Calculated properties

orthorhombic Hg5ZnP2BiAs (Amm2)
functional: PET-MAD-S 1.6 (machine-learned potential)
frequency of the lowest Γ-point optical mode (negative values denote imaginary frequencies): -53.79 cm-1

L10 FePt (P4/mmm), -0.8% biaxial strain in the (001) plane
functional: SevenNet-0 (machine-learned potential)
frequency of the lowest Γ-point optical mode (negative values denote imaginary frequencies): 96.19 cm-1

O3-NaScO2, [0001] axis strained uniaxially by +2.4%
functional: PBE
frequency of the lowest Γ-point optical mode (negative values denote imaginary frequencies): 145.9 cm-1

WS2, sheet, +3% biaxial strain in its plane
functional: revPBE
frequency of the lowest Γ-point optical mode (negative values denote imaginary frequencies): 271.2 cm-1

cubic Cu2O (Pn-3m), under biaxial strain of -1.5% in the (001) plane
functional: PBEsol
frequency of the lowest Γ-point optical mode (negative values denote imaginary frequencies): 65.29 cm-1

rhombohedral ZnSnO3 (R3m)
functional: LDA
frequency of the lowest Γ-point optical mode (negative values denote imaginary frequencies): 121.2 cm-1

ZrAsBr, free-standing 2D crystal, strained +1% along both in-plane axes
functional: PET-MAD-S 1.6 (machine-learned potential)
frequency of the lowest Γ-point optical mode (negative values denote imaginary frequencies): 91.47 cm-1

AlBi2FeO6 (R3)
functional: PET-OMat-S (machine-learned potential)
frequency of the lowest Γ-point optical mode (negative values denote imaginary frequencies): 82.32 cm-1

FeCo2Ni (P4/mmm)
functional: LDA
frequency of the lowest Γ-point optical mode (negative values denote imaginary frequencies): 203.9 cm-1

tetragonal Sc2InN3 (I4/mmm), [001] axis strained uniaxially by -2.25%
functional: PBEsol
frequency of the lowest Γ-point optical mode (negative values denote imaginary frequencies): 132.0 cm-1

ceria (CeO2) (Fm-3m), +4.5% shear strain between [110] and [001]
functional: PBE
frequency of the lowest Γ-point optical mode (negative values denote imaginary frequencies): 247.1 cm-1
⟨ε_∞⟩: 7.906
directionally averaged long-wavelength refractive index: 2.812
expt.: unstrained CeO2 (Fm-3m): electronic permittivity 5.31 (single crystal, transmissivity and reflectivity), refractive index 2.42 (at 589 nm)

monoclinic Ga8Te3Se3S2 (Pm)
functional: SevenNet-l3i5+D3(BJ) (machine-learned potential)
frequency of the lowest Γ-point optical mode (negative values denote imaginary frequencies): 14.54 cm-1